Simulation summary

Compound	Symmetry	System	Method	Remark	E_form [eV per atom]	experiment
orthorhombic Pb2InVO6	Pmm2	-	DFT-LDA	-	-1.87	-
tetragonal bismuth nickelate	P4mm	-	TPSS	doubtful: it includes the strain energy of another functional's geometry	-0.97	-
trigonal Sn3Se4Te2	P-3m1	-	LAK	doubtful: it includes the strain energy of another functional's geometry	-0.16	-
Y3Sc2BN6	P3m1	-	PET-OMat-S (machine-learned potential)	-	-1.17	-
tetragonal Sn2HfNbO6	P4/mmm	-	revTPSS	doubtful: it includes the strain energy of another functional's geometry	-2.12	-
CaY6Li	P-6m2	-	PET-MAD-S 1.6 (machine-learned potential)	-	0.17	-
monoclinic Co3Al4	C2/m	-	r2SCAN meta-GGA	doubtful: it includes the strain energy of another functional's geometry	-0.35	-
orthorhombic MnFe2CoPd8	Pmm2	-	DFT (PBE)	-	-0.11	-
tetragonal Li4Na2HgPb	P4/mmm	-	PBE+D3(BJ)+SOC	doubtful: it includes the strain energy of another functional's geometry	-0.27	-
tetragonal LiAu2As2	I4/mmm	-	DFT (PBE)	-	-0.08	-
tetragonal Li2VSe2	P-4m2	-	PET-OMat-S (machine-learned potential)	-	-0.84	-
CdHgSe2	P4/mmm	started as Amm2	LAK	doubtful: it includes the strain energy of another functional's geometry	-0.23	-
B1 indium antimonide	-	-	DFT-LDA	doubtful: it includes the strain energy of another functional's geometry	0.01	InSb (F-43m): formation enthalpy = -30.5 kJ/mol (298.15 K)
hP12-WB2	P63/mmc	-	DFT-LDA	doubtful: it includes the strain energy of another functional's geometry	-0.40	-
rhombohedral Ga3InP4	R3m	-	DFT-LDA	-	-0.35	-
ideal β-cristobalite germania	Fd-3m	-	PW91	doubtful: it includes the strain energy of another functional's geometry	-1.42	GeO2 (phase not stated): formation enthalpy = -580 kJ/mol (298 K)
trigonal Sc5GaN6	P-3m1	-	WC	doubtful: it includes the strain energy of another functional's geometry	-1.77	-
rhombohedral strontium nitride iodide	R-3m	-	PBE+D3(BJ)	-	-1.33	-
brownmillerite Sr2In2O5	Ima2	-	r2SCAN meta-GGA	-	-2.36	-
rhombohedral CaAl2HfO6	R32	-	SevenNet-l3i5 (machine-learned potential)	-	-3.06	-
trigonal In6As2PSb3	P31m	-	SevenNet-l3i5 (machine-learned potential)	-	-0.16	-
B2 NiGa	Pm-3m	-	PET-OMat-S (machine-learned potential)	-	-0.35	formation enthalpy = -89.81 kJ/mol (powder, 298 K, direct synthesis calorimetry)
hexagonal Ga6BSi2	P-62m	-	DFT (PBEsol)	doubtful: it includes the strain energy of another functional's geometry	0.30	-
rhombohedral PbHgS2	R3m	-	DFT-LDA	doubtful: it includes the strain energy of another functional's geometry	-0.31	-